Simulation summary

crystal  space group  system  functional  remark  calculated smallest direct gap [eV]  experiment
alpha-CsPbI3  Pm-3m, cubic  at 1 GPa  PBEsol+D3  -  0.874  -
Ba2GaVO6  Pmm2, orthorhombic  -  WC  -  1.614  -
In2GaAl3N6  Cm, monoclinic  -2.25% biaxial strain parallel to (001), zero out-of-plane strain  HSE06@PBE  -  3.102  -
ordered Ga0.5Al0.5Sb  R3m, rhombohedral  -  GGA-PBE  -  0.430  -
3C-GaP  -  -  B3PW91  -  2.733  smallest direct gap = 2.78 eV (zincblende, 300 K)
Bi2SeTe2  -  2D form, in-plane uniaxial ε = +1%, ⊥ shortest lattice translation  HSE06@PBE  -  1.731  -
AlB3N4  P-6m2  at 0.5 GPa  optB86b-vdW  -  2.309  -
ordered W0.5Mo0.5Te2  -  2D form  PBE0@PBE  -  2.255  -
Sc2InN3  P-3m1, trigonal  -  GW (G₀W₀@PBE)  -  3.145  -
ordered Cd0.5Hg0.25Zn0.25S  P3m1, trigonal  -  r²SCAN  -  0.949  -
In3P2As  P3m1, trigonal  P3m1 chemical order, 33% hetero-pairs  r²SCAN+rVV10  -  0.839  -
Mn2HfSnO6  R3, rhombohedral  -  r²SCAN  -  1.911  -
ordered GeS0.25Se0.5Te0.25  Pm, monoclinic  under uniaxial strain of -0.5% in the [010] direction  HSE06@PBE  doubtful: the k-points may have missed a band edge, or a crossing of bands  0.972  -
ordered Sn0.5Si0.5O2  Cmmm, orthorhombic  -3% biaxial strain parallel to (001), zero out-of-plane strain  HSE06@PBE  -  4.912  -
β-P4S5  -  under uniaxial strain of +0.75% in the [001] direction  r²SCAN+D3(BJ)  -  2.603  -
RbScHf2O6  Amm2, orthorhombic  at 5 GPa  GGA-PBE  -  3.673  -
Cu2PbO2  C2/c  -  HSE03  -  1.538  band gap = 1.7 eV (powder, optical measurement)
ordered Al0.5Ga0.5Sb0.5As0.5  Cm, monoclinic  -  PBE0  -  1.250  -
zinc-blende AlAs  -  -  HSE  -  2.845  smallest direct gap = 3.0 eV (zincblende)
Ba2NF  P-3m1, trigonal  -  HSE06@PBE  -  2.659  -
NaAuClI  Pmm2, orthorhombic  -  PBEsol+D3  -  1.129  -
ZrHf2S4Se2  P3m1  +0.5% biaxial strain in the (0001) plane  PBE0  -  2.737  -
ordered Hf0.5Zr0.5Ge0.5Si0.5S4  I-4, tetragonal  -  HSE06@PBE  -  1.585  -
ZrTi3O8  C222  -  GGA-PBE  -  2.231  -